formula & symmetry & system & theory & result & experiment \\
\hline
tetragonal NiCu$_{2}$Zn & P4/mmm & under 6 GPa pressure & PBEsol & lattice parameter along the a axis 3.504 Å; c-axis length 3.606 Å; density 9.422 g cm⁻³; average distance from each atom to its closest neighbor 2.478 Å; d$_{min}$(Zn–first shell) 2.478 Å; maximum first-shell bond length around zinc 2.514 Å & NiCu2Zn (P4/mmm) at ambient pressure: a = 3.635, c = 3.635 Å (diffraction) \\
tetragonal GeSi$_{2}$ & I-4m2 & (001)-plane biaxial strain: -0.5% & LDA & cell volume per atom 20.5 Å³ per atom & - \\